CdMgP₄Si₂ (space group No. 82), substitutional Bi on the Cd site, site fraction 1/4 by r2SCAN meta-GGA => unit-cell parameter a 5.804 Å, unit-cell parameter c 10.13 Å, avg. dopant–NN distance (4 neighbors) 2.749 Å, lattice volume change on a per-atom basis 1.601 %
cesium hexafluoroplatinate(IV) (space group No. 164), substitutional Sr on the Cs site, x_Sr = 25% by r2SCAN meta-GGA => unit-cell parameter a 6.287 Å, unit-cell parameter c 4.853 Å, avg. dopant–NN distance (12 neighbors) 2.968 Å, lattice volume change on a per-atom basis -4.372 %
LiNbO3-type magnesium metatitanate (space group No. 161) by r2SCAN meta-GGA => unit-cell parameter a 5.069 Å, unit-cell parameter c 13.74 Å; vs lab value: a = 5.077, c = 13.716 Å (LiNbO3-type, quenched from 21 GPa and 1600 °C, measured at ambient pressure, powder X-ray diffraction)
CaCl₆CsMn (space group No. 5) by r2SCAN meta-GGA => unit-cell parameter a 6.978 Å, b-axis lattice constant 11.18 Å, unit-cell parameter c 7.740 Å
Bi₂O₁₂S₃ (space group No. 15) by r2SCAN meta-GGA => unit-cell parameter a 17.42 Å, b-axis lattice constant 6.808 Å, unit-cell parameter c 8.348 Å, β (conventional cell) 101.5 degrees; vs lab value: a = 17.338, b = 6.778, c = 8.31 Å (X-ray powder diffraction, on the paper's own axes)
S₆Se₂Sn₃Ti (space group No. 166), substitutional Sb on the Se site, site fraction 1/4 by r2SCAN meta-GGA => unit-cell parameter a 7.627 Å, unit-cell parameter c 17.30 Å, avg. dopant–NN distance (3 neighbors) 2.908 Å, lattice volume change on a per-atom basis 1.605 %
BaSrAl4 (space group F-43m), K substituting for Sr, 1 in 4 by r2SCAN meta-GGA => unit-cell parameter a 8.409 Å, avg. dopant–NN distance (16 neighbors) 3.540 Å, lattice volume change on a per-atom basis 0.517 %
BHO₄Zn₂ (space group No. 4), substitutional Cu on the Zn site (site 2 of 2), site fraction 1/8 by HSE06 hybrid DFT => unit-cell parameter a 5.787 Å, b-axis lattice constant 4.930 Å, unit-cell parameter c 7.058 Å, avg. dopant–NN distance (4 neighbors) 1.958 Å, lattice volume change on a per-atom basis -0.754 %